We ran vdW-DF3-opt2 on YbNaP₂S₆ in P1̄ and found that its spin moment of Yb is 0.52 μB. We ran r2SCANh on KYbSiS4 in P21 and found that its spin moment of Yb is 0.87 μB. We ran rev-vdW-DF2 on KYbW₂O₈ (potassium ytterbium tungstate) in C2/c and found that its spin moment of Yb is 0.82 μB. We ran optB88-vdW on B1 ytterbium arsenide and found that its spin moment of Yb is 0.00 μB. When it is measured, the ordered moment is 0.82 μB (for Yb). We ran vdW-DF-cx on Yb2CdS4 in Fd-3m and found that its spin moment of Yb is 0.44 μB. We ran PBE0 on YbNaS₂ in R3̄m and found that its spin moment of Yb is 0.97 μB. When zircon-type ytterbium phosphate is calculated with MS2, the spin moment of Yb is 0.96 μB. When CuYb₂BaO₅ in Pnma is calculated with PBE+D3, the spin moment of Yb is 0.70 μB and the spin moment of Cu is 0.27 μB. When Yb2Ti2O7 in Fd-3m is calculated with PBE+D3, the spin moment of Yb is 0.78 μB. In the lab, it shows an ordered moment of 0.95 μB (for Yb, at 0.06 K, by neutron diffraction, on a powder). When orthoferrite ytterbium ferrite is calculated with revPBE, the spin moment of Yb is 0.53 μB and the spin moment of Fe is 2.79 μB. When YbP (ytterbium phosphide) in Fm3̄m is calculated with HSE06+D3, the spin moment of Yb is 0.99 μB. In experiments on it, the ordered moment is 0.79 μB (for Yb). We ran revPBE+D3 on Ba2YbTaO6 in Fm-3m and found that its spin moment of Yb is 0.84 μB.